Task: estimate the PET-OMAD-S (machine-learned potential) result for rhombohedral Mg₂Zn₃O₅ (R3̄m) (+1% uniaxial strain along [11-20]).
Answer: cell volume per atom 9.6 Å^3/atom

Q: What does DFT (r2SCAN) give for wurtzite indium monoantimonide (P6₃mc)?
A: The cell volume per atom is 35.2 Å^3/atom.
As measured, InSb (F-43m) has a volume of 34.12 Å³/atom (diffraction).

Task: estimate the MS2 result for 4H-SiC (P63mc).
Answer: cell volume per atom 10.4 Å^3/atom
In the lab, SiC (R3m) shows a volume of 10.36 Å³/atom (diffraction).

Q: What does optB88-vdW give for PtSTe (P-6m2)?
A: The cell volume per atom is 22.7 Å^3/atom.

Q: What does rigid-ion Morse (force field) give for tetragonal Sr₂ZrTiO₆ (P4/mcc)?
A: The cell volume per atom is 13.1 Å^3/atom.

Task: estimate the DFT (r2SCAN) result for NbS (P-6m2).
Answer: cell volume per atom 15.6 Å^3/atom
Experiment gives NbS (P-6m2) a volume of 15.55 Å³/atom (diffraction).

Task: estimate the DFT (PBEsol) result for cubic cobalt zirconium hexafluoride.
Answer: cell volume per atom 16.1 Å^3/atom
Experiment gives it a volume of 15.93 Å³/atom (diffraction).

Q: What does DFT (PBEsol) give for monoclinic Ga₃AlAs₄ (Pm)?
A: The cell volume per atom is 23.0 Å^3/atom.

Q: What does MACE-MPA-0 (machine-learned potential) give for monoclinic SnGe₂O₆ (C2) (-2% biaxial strain in the (010) plane)?
A: The cell volume per atom is 15.2 Å^3/atom.

Q: What does r2SCAN+rVV10 give for monoclinic Li₄TiCO₆ (C2)?
A: The cell volume per atom is 9.8 Å^3/atom.

Q: What does DFT (r2SCAN) give for tetragonal Sr₃Hf₂TaO₉ (P4/mmm)?
A: The cell volume per atom is 13.6 Å^3/atom.

Q: What does DFT (PBE) give for willemite-II trisilicon tetranitride (I4̄3d)?
A: The cell volume per atom is 9.8 Å^3/atom.
In the lab, Si3N4 (P63/m) shows a volume of 10.40 Å³/atom (295 K, diffraction).

Q: What does PET-OMAD-S (machine-learned potential) give for orthorhombic W₂MoO₉ (Cmmm) (-2.25% uniaxial strain along [010])?
A: The cell volume per atom is 14.8 Å^3/atom.

Q: What does DFT (r2SCAN) give for tetragonal HfPb₄Ge₅ (I4̄)?
A: The cell volume per atom is 31.2 Å^3/atom.

Q: What does PET-OMat-S (machine-learned potential) give for TiTaAlC (P-3m1) (-1.5% biaxial strain in the (0001) plane)?
A: The cell volume per atom is 14.0 Å^3/atom.

Q: What does DFT (PBEsol) give for orthorhombic Ba₂BiTaO₆ (Amm2) (started as Amm2)?
A: The cell volume per atom is 16.7 Å^3/atom.